First-principles data

* SrRh4Ge6 [P-6m2]: GGA-PBEsol density 8.56 g/cm³, states at Fermi level 0.33 per eV per atom
* KGaSe2 [C2/c]: HSE calculated band gap 3.43 eV
* MnF3 (manganese trifluoride) [C2/c]: r2SCAN+U calculated least direct gap 0.73 eV
* Ba2NiTiO6 [R-3m]: r2SCAN+rVV10 formation energy -2.76 eV/atom
* K5SbS4Cl2 [Amm2]: r2SCAN+rVV10 calculated band gap 2.67 eV
* Pt3In5Bi [P3m1]: r2SCAN+rVV10 net magnetic moment 0.00 μB/atom
* chalcopyrite CdSiAs2 [I-42d]: r²SCAN calculated least direct gap 1.06 eV; vs experimental value: band gap 1.6 eV
* CdAu2Se4 [P-4]: r2SCAN+rVV10 (remark: without LO-TO splitting) highest zone-center phonon frequency 227 cm-1
* 2H β-gallium(II) selenide: r²SCAN hole mass in the heaviest direction 1.45 mₑ, holes' distance to the next band at their edge 1.23 eV, electrons' least distance to the next band, among the states near their edge 0.21 eV, holes' least distance to the next band, among the states near their edge 1.05 eV, mean electron mass within the layers in r2SCAN 0.18 mₑ; vs experimental value: hole mass 0.2 m_e (hexagonal, along c)
* Na3AgSe2 [P-4m2]: HSE calculated least direct gap 1.94 eV, density 3.77 g/cm³, energy above competing phases 31 meV/atom
* Li3TlCl6 [P-31c]: r2SCAN, of the electrons alone, at long wavelengths birefringence 0.041, refractive index 1.829
* TaNbN2Cl2 [Pmmn]: r2SCAN+rVV10 least plasma energy over polarisations 0.07 eV, share of sunlight that a flat surface absorbs 58 %, plasmonic quality −ε1/ε2 at 633 nm 0.00, reflectance at 633 nm 45 %
* Na2CoInH6 [Fm-3m]: r²SCAN density-of-states mass of the electrons 4.74 mₑ, electron mass in the lightest direction 0.24 mₑ, electron mass in the heaviest direction 0.24 mₑ, electrons' distance to the next band at their edge 1.01 eV, density-of-states mass of the holes 0.19 mₑ, hole mass in the lightest direction 0.04 mₑ
* InTeCl (indium telluride chloride) [P213]: r2SCAN+rVV10 net magnetic moment 0.00 μB/atom
* Nb4N3 [P-3m1]: a learned potential, on a structure that the potential relaxed and DFT didn't volume by a learned potential, on a structure that it relaxed and DFT didn't 11.72 Å³ per atom, formation energy by a learned potential, on a structure that it relaxed and DFT didn't -1.050 eV per atom, energy above rivals by a learned potential, on a structure that it relaxed and DFT didn't 117 meV per atom
* LiCu3Be2 [P4/mmm]: linear response in PBEsol electron-phonon coupling λ 0.28